Simulation summary

CaAu6P2 in I4/mmm by r²SCAN+rVV10 -> average volume per atom 17.9 A^3/atom
BN in Amm2, orthorhombic by r²SCAN+D4 -> average volume per atom 7.9 A^3/atom; vs experiment: BN (F-43m): volume = 5.91 Å³/atom (diffraction)
TaTlBr5Cl3 in P1, triclinic by r²SCAN+rVV10 -> average volume per atom 29.6 A^3/atom
SnZn2SiSb4 in I-4, tetragonal by DFT-r2SCAN -> average volume per atom 29.4 A^3/atom